Computed values

SrCaNb2O6 (I-42m), (100) surface, 8.4 Å film; DFT-PBEsol; surface energy: 1.33 J/m2
Mg4MnSTe4 (I-4), (100) surface, 9.8 Å film; HISS; ionization energy: 6.00 eV
ScNbAs (P4/nmm), hafnium-on-scandium substitution, 1 in 8; DFT (r2SCAN); density of states within about 0.4 eV of the Fermi level: 0.517 states/eV per atom
kesterite-type copper zinc tin selenide, rhenium-on-tin substitution, 1 in 5; DFT-PBEsol; theoretical gap between filled and empty levels: 0.000 eV
In2Ga2BAs5 (I-4m2); r2SCAN+D3(BJ) (remark: doubtful: the gap is so narrow that the bands may be inverted); hole mass (harmonic mean over directions): 0.071 m_e
SrMnRhGe2, (100) film, about 8 Å thick, with Cu for the outermost Mn; DFT-PBEsol; density of states within about 0.2 eV of the Fermi level: 0.593 states/eV per atom; spin polarisation near the Fermi level: -7.55 %; largest spin moment on one atom: 2.724 μB
alpha-silver gallate; GW (G₀W₀@r2SCAN); theoretical widest gap near the Fermi level: 2.081 eV; theoretical gap between filled and empty levels: 2.081 eV; vs measured: optical gap = 2.4 eV (powder, optical onset)
Ti3AuC (Pm-3m), neutral vacancy on the titanium sublattice, 40-atom cell; OFR2; density of states within about 0.4 eV of the Fermi level: 0.685 states/eV per atom
PdAu9Ag2 (P4/mmm), neutral palladium antisite on the silver site, 24-atom cell, from the pure elements; PET-OMat-S (machine-learned potential); formation energy: -0.17 eV
Ni6Co3Cu2Al (Immm); MACE-MPA-0 (machine-learned potential); transverse speed of sound in a polycrystal: 3.226 km/s; elastic Debye temperature: 478.2 K
Ni2AuSn2Sb2 (R-3m); SevenNet-0 (machine-learned potential) (remark: without LO-TO splitting); highest zone-center phonon frequency: 148 cm-1
CaCrP2O7 (P-1), neutral vacancy on the oxygen sublattice (site 2 of 7), 44-atom cell; DFT (r2SCAN) (remark: not the ground state); net spin moment of the cell: 16 μB; largest spin moment on one atom: 3.295 μB
KN3 (R-3m); optB88-vdW; lowest optical phonon at the zone centre (negative if imaginary): 131.7 cm⁻¹
Na2PtS2 (Immm), (010) surface, 6.6 Å film; r2SCAN+D3(BJ)-ATM; electron affinity: 3.19 eV
GeCu2O4 (C2/c), Zn substituting for Ge, 1 in 4; DFT (LDA); net spin moment of the cell: 0.005 μB; largest spin moment on one atom: 0.024 μB
TaSeS (Cm); HSE06+D3(BJ); formation energy: -1.07 eV/atom
Ca2Zn7Al (P-4m2); DFT-PBEsol; density of states within about 0.4 eV of the Fermi level: 0.464 states/eV per atom
CoAgCu4 (P4mm), (110) surface, 5.5 Å film; r2SCAN+rVV10; net magnetic moment: 0.31 μB/atom
TaCu2Al (P4/mmm), (110) surface, 4.0 Å film; DFT-PBEsol; surface energy: 1.90 J/m2
CaMg6In4 (P-6m2); DFT-PBEsol; density of states within about 0.4 eV of the Fermi level: 0.377 states/eV per atom
ZrHf2SeS5 (Cm); SevenNet-0+D3(BJ) (machine-learned potential); formation energy: -1.61 eV/atom
titanite-type CaGe2O5 (C2/c), Cd substituting for Ca, 16.7% Cd; hybrid DFT (HSE06); lattice constant a: 6.586 Å; lattice constant b: 8.762 Å; lattice constant c: 6.919 Å; mean distance from the doped site to its 7 nearest neighbours: 2.412 Å; change in volume per atom: -0.111 %
InSbSe3, neutral vacancy on the antimony sublattice in a sheet, 20-atom cell; DFT-PBEsol (remark: doubtful); work function: 5.63 eV
SrLaO (P-1), neutral vacancy on the lanthanum sublattice (site 1 of 2), 36-atom cell; DFT (r2SCAN); density of states within about 0.4 eV of the Fermi level: 0.802 states/eV per atom